Calculated properties

cubic InRuBa2O6 (space group Fm-3m), P_O, site fraction 1/18 by r²SCAN+D3(BJ) (remark: not the ground state; doubtful: it includes the strain energy of another functional's geometry) → substitution energy 6.1 eV
Ta3Mo8 (space group C2/m), W substituting for Ta (site 2 of 2), 1 in 9 by r²SCAN+rVV10 → DOS within ~0.4 eV of E_F 0.463 states/eV per atom
zincblende mercuric telluride, Sn_Hg, site fraction 1/16 by r²SCAN+rVV10 → substitution energy 0.7 eV
Sr2AgAuO4 (space group C2/m), neutral Ag-on-Sr antisite, 24-atom cell, from the pure elements by MS0 (remark: doubtful: it includes the strain energy of another functional's geometry) → E_f 6.7 eV
tetragonal BiIn4Ag15 (space group P4/mmm), V_Ag[0] (site 3 of 6), 40-site supercell by OFR2 → DOS within ~0.4 eV of E_F 0.322 states/eV per atom
tantalum carbosulfide, free-standing 2D crystal by r²SCAN+D3(BJ)-ATM → electron work function 5.5 eV
orthorhombic La4Mg3 (space group Cmmm), V_Mg[0] (site 1 of 2), magnesium-rich, 28 atoms/cell by DFT (PBEsol) → E_f 1.0 eV
HfTiSi2O8 (space group Pm), Zr substituting for Hf, 1 in 4 by DFT (r2SCAN) (remark: doubtful: it includes the strain energy of another functional's geometry) → substitution energy 0.6 eV
CoAl3 (space group P-3m1), neutral Al vacancy (3-fold site), 36-atom cell by DFT (PBEsol) → DOS within ~0.4 eV of E_F 0.605 states/eV per atom, spin polarization near E_F -15.96 %, total magnetization of the cell 4.255 μB, largest on-site spin moment 0.793 μB
Ca2Pt4ZnSi3 (space group P-4m2), neutral Ca-on-Zn antisite, 40-atom cell by DFT (PBEsol) → DOS within ~0.4 eV of E_F 0.506 states/eV per atom
tetragonal ordered Mg0.5Cd0.5Te (space group I-42d) by MACE-MPA-0 (machine-learned potential) → compression modulus 33 GPa
monoclinic Al3GaSc4N8 (space group Cm), H_i[0], 32-site supercell by rVV10 → calculated largest spacing between adjacent energy levels near the Fermi level 2.179 eV, calculated highest occupied to lowest unoccupied eigenvalue gap 0.000 eV
orthorhombic NiFe3Mn4Ge4 (space group Imm2) by DFT (PBEsol) → net spin moment 1.0 μB/atom
LiCrBr4 (space group P2/m), sheet, 2 layers by vdW-DF-C09 → net spin moment 0.5 μB/atom
trigonal Zr3HfSTe7 (space group P3m1), V_Zr[0] (site 2 of 3), 48-site supercell by rVV10 → DOS within ~0.4 eV of E_F 0.384 states/eV per atom
Ca3InN3 (space group P63/m), (0001) surface, 12.5 Å film by BLYP → ionization potential (IP) 3.8 eV
triclinic RhIr3P8 (space group P1) by DFT (PBEsol) → effective mass of electrons 1.07 m_e
monoclinic Nb2PtSe6 (space group C2/m), free-standing 2D crystal, number of layers: 2 by r²SCAN+D3(BJ) → electron work function 5.2 eV
monoclinic Ta4CN(010) surface (space group C2/m), film thickness 7.7 Å by r²SCAN+D3(BJ) → γ_surf 3.8 J m⁻²
monoclinic AlZn7 (space group C2/m), H_i[0], aluminum-rich, 32 atoms/cell by hybrid DFT (HSE06) (remark: doubtful: it includes the strain energy of another functional's geometry) → E_f 1.0 eV
monoclinic Mg4CaSrO6 (space group C2/m) by r²SCAN+rVV10 → calculated E_gap 4.0 eV
monoclinic Sb2Sc2Se3Te3 (space group Cm) by rev-vdW-DF2 → cell volume per atom 28 Å³/atom
SrSnO3 (space group Imma) by optB88-vdW → calculated largest spacing between adjacent energy levels near the Fermi level 1.888 eV, calculated highest occupied to lowest unoccupied eigenvalue gap 1.888 eV [lab value: SrSnO3 (perovskite, Pnma): optical gap = 4.06 eV]
orthorhombic Al2In2NAs3 (space group Amm2), Cd_In (next to 2 As and 2 N), doped with 25% cadmium by r²SCAN+D4 → DOS within ~0.4 eV of E_F 0.238 states/eV per atom
tetragonal iron disilicide by OFR2 (remark: doubtful: it includes the strain energy of another functional's geometry) → ΔH_f -0.3 eV per atom [lab value: formation enthalpy = -77.8 kJ/mol (tetragonal)]
monoclinic LaKSiSe4 (space group P21) by DD-r²SCANH → calculated largest spacing between adjacent energy levels near the Fermi level 3.789 eV, calculated highest occupied to lowest unoccupied eigenvalue gap 3.789 eV
ferroelectric lithium tantalate, Ba_Ta, site fraction 1/8 by DFT (LDA) → total magnetization of the cell 3 μB, largest on-site spin moment 0.365 μB
monoclinic niobium tetratelluride (space group C2/c), Pb_Nb, site fraction 1/6 by DFT (r2SCAN) (remark: doubtful: it includes the strain energy of another functional's geometry) → substitution energy 2.4 eV
Mn2GeO4 (space group Pbam) by hybrid DFT (HSE06) (remark: not the ground state) → lattice constant a 5.259 Å, cell parameter along the b axis 9.293 Å, length of lattice vector c 2.957 Å, crystallographic density D_x 5.665 g/cc, ⟨d_NN⟩ 1.966 Å, min. internuclear distance 1.862 Å [lab value: a = 5.257, b = 9.27, c = 2.951 Å (X-ray diffraction, on the paper's own axes), density = 5.69 g/cm³ (high-pressure form, orthorhombic, X-ray density, X-ray diffraction)]
hexagonal Ni4CaBaGe2 (space group P-6m2) by DFT (PBEsol) → DOS within ~0.4 eV of E_F 0.632 states/eV per atom
6R-tantalum diselenide, Sb_Se (site 2 of 4), site fraction 1/16 by r²SCAN+rVV10 → substitution energy 2.3 eV
Fe2CoNi3 (space group Cmmm) by DFT (PBEsol) → cell volume per atom 11 Å³/atom